compound  symmetry  system  method  remark  result  measured
hexagonal TiPt2CoGe2 (titanium platinum cobalt germanide)  #187  -  MS1  -  electronic DOS in a window of about ±0.2 eV centered on the Fermi energy 0.546 states/eV per atom; degree of spin polarisation around E_F 5.58 %; highest spin moment of any atom 1.605 μB  -
tetragonal Pu-Pt-Ga compound Pu2Pt2Ga  #127  -  PBEsol+SOC  not the ground state  net magnetization 1.82 μ_B/atom  -
Hf2MnRh  P4/mmm  -  DFT-LDA  -  V/N 15.5 Å^3/atom  -
monoclinic FeCo2S4 (iron cobalt sulfide)  #12  -  DFT (PBEsol)  -  mass per unit volume 5.521 g/cm³; mean nearest-neighbour distance 2.202 Å; lattice parameter a 11.02 Å; cell parameter along the b axis 3.293 Å; c lattice constant 5.701 Å; conventional-cell β 118.6 °  -
trigonal ZnSb2 (zinc antimonide)  #164  -  WC  -  electronic DOS in a window of about ±0.2 eV centered on the Fermi energy 0.420 states/eV per atom; Fermi-surface average of v_F 8.736 10⁵ m/s  -
orthorhombic CaH2F4  #70  -  DFT-LDA  doubtful: it includes the strain energy of another functional's geometry  formation enthalpy -2.88 eV atom⁻¹  -
tetragonal SrTiO3  I4/mcm  -3% biaxial strain in the (001) plane  DFT-LDA  -  calculated min. direct gap 2.200 eV  unstrained SrTiO3 (perovskite, I4/mcm): band gap = 3.26 eV (single crystal, 3 K, optical absorption)
rhombohedral Ca4S3 (calcium sulfide)  #166  -  PET-OMat-S (machine-learned potential)  -  formation enthalpy -1.80 eV atom⁻¹  -
rhombohedral Mg-Rh-Co-Au compound Mg4Rh2CoAu  #166  -  PBEsol+SOC  -  electronic DOS in a window of about ±0.2 eV centered on the Fermi energy 0.646 states/eV per atom; highest spin moment of any atom 0.822 μB; maximum absolute local orbital moment 0.103 μB  -
tetragonal Nb4N3  -  ε_[110] = -0.75%, uniaxial  PET-OMat-S (machine-learned potential)  -  E(ε) − E(0) 0.638 meV per atom; uniaxial stress (tension positive) -2.265 GPa  -
NaHg2GaS4  I-42m  +0.75% biaxial strain in the (001) plane  SOGGA  -  V/N 23.8 Å^3/atom  -
15R-SiC  -  -  DFT (r2SCAN)  -  effective mass of electrons 0.35 m_e  electron mass = 1 m_e (15R)
rhombohedral V6C3O  #146  -  DFT (PBEsol)  -  V/N 9.9 Å^3/atom  -
orthorhombic Ag2UO4 (silver uranium oxide)  #65  -  DFT (PBEsol)  -  V/N 16.0 Å^3/atom  -
RhCo3Ni  Imm2  -  PBEsol+DMFT  -  maximum dynamically screened moment of a d shell in the paramagnetic state 0.888 μB; largest instantaneous d-electron local moment 1.648 μB; quasiparticle mass enhancement factor m*/m_b 2.174  -
tetragonal Cu2CoSnSe4 (copper cobalt tin selenide)  #121  -  revTPSS  -  electronic DOS in a window of about ±0.2 eV centered on the Fermi energy 0.194 states/eV per atom; degree of spin polarisation around E_F -26.73 %; highest spin moment of any atom 2.189 μB  -